Computed values

crystal & symmetry & system & method & remark & result & measured \\
\hline
Ti₄Ni & No. 87 & - & r2SCAN-L & doubtful: the average over energy may be far from the value at the Fermi level itself, and can even change the other way & density of states within about 0.2 eV of the Fermi level 1.349 states/eV per atom & - \\
FeCo₃Al₂ & No. 123 & -0.5% [001] uniaxial strain & PBEsol+SOC & - & net moment 0.85 μB per atom & - \\
La₈P₄Se₂S & No. 12 & -1.6% [010] uniaxial strain & r²SCAN & - & density of states within about 0.4 eV of the Fermi level 0.543 states/eV per atom; energy relative to the unstrained cell 3.588 meV/atom; uniaxial stress, positive in tension -2.526 GPa & - \\
Anh-B (Mg₁₄Si₅O₂₄) & - & under biaxial strain of +1% in the (001) plane & GGA-PBEsol & without LO-TO splitting & top optical phonon 1004 cm⁻¹ & - \\
Cd₄Te₃Se & No. 215 & under biaxial strain of -1.6% in the (001) plane & bond-order (force field) & - & energy relative to the unstrained cell 2.914 meV/atom; mean in-plane stress, positive in tension -0.933 GPa & - \\
Ti7Ga2O6 & C2/m & - & r²SCAN & - & energy of formation -2.36 eV per atom & - \\
La₄Bi₃Te & No. 13 & under biaxial strain of -0.5% in the (100) plane & r²SCAN & - & longest distance from Bi to its first shell of neighbours 3.312 Å; strain normal to the (100) plane 0.509 % & - \\
Ba₂Al₂O₅ & No. 123 & - & DD-PBE0 & - & theoretical band gap 3.33 eV & - \\
RbKOsO₂F₄ & No. 8 & 16 GPa & HSEsol & - & theoretical band gap 3.07 eV & - \\
C₁₆H₁₀HgN₄O₂ & No. 2 & 1.5 GPa & r2SCAN+D3(BJ) & - & hole mass (harmonic mean over directions) 1.446 m_e & - \\
SnBiSe3 & R-3 & -1.6% biaxial strain in the (0001) plane & r2SCANh & - & theoretical band gap 0.94 eV & - \\
WTeO₆ & No. 65 & under biaxial strain of +0.8% in the (100) plane & r²SCAN & - & lattice constant a 7.294 Å; lattice constant b 12.78 Å; lattice constant c 7.628 Å; density 5.710 g/cm³; mean distance to the nearest neighbour 1.900 Å; shortest distance from O to its first shell of neighbours 1.885 Å & - \\
Sn₂Ta₂O₇ & No. 12 & - & LAK & - & mean electron mass 1.16 electron masses & - \\
Cs₃TaSe₄ & No. 121 & 1.5 GPa & optB88-vdW & - & hole mass (harmonic mean over directions) 1.728 m_e & - \\
AuAl₂S₃I & No. 8 & - & HSE & - & volume 24.3 Å³ per atom & - \\
C₆H₆I₂N₂O & No. 2 & - & HSE06+D3 & - & volume 13.7 Å³ per atom & volume = 13.46 Å³/atom (293 K, diffraction) \\
Ni₃PO₇ & No. 160 & - & PBE+U & - & volume 11.7 Å³ per atom & - \\
Hg₅S₂Te₃ & No. 119 & [001]–[110] shear strain: +1.12% & SG4 & - & theoretical band gap 0.00 eV & - \\
Rb₄KNaSb₂ & No. 187 & - & r²SCAN & - & volume 44.4 Å³ per atom & - \\
CdHgSeTe & No. 160 & - & r²SCAN & - & energy of formation -0.41 eV per atom & - \\
W3Nb & Cmcm & - & GGA-PBEsol & - & theoretical band gap 0.00 eV & - \\
Ag₃PtGa₃Ge₂ & No. 189 & - & r²SCAN & - & density 9.114 g/cm³; mean distance to the nearest neighbour 2.697 Å; lattice constant a 7.333 Å; lattice constant c 3.416 Å; mean distance from the Ag site to its 11 nearest neighbours 2.955 Å & - \\
Co₂MnAl₄ & No. 107 & - & r²SCAN & not the ground state; doubtful & elastic Debye temperature 542.9 K & - \\
Ca2Rh & Fm-3m & - & OFR2 & doubtful: it includes the strain energy of another functional's geometry & energy of formation -0.17 eV per atom & - \\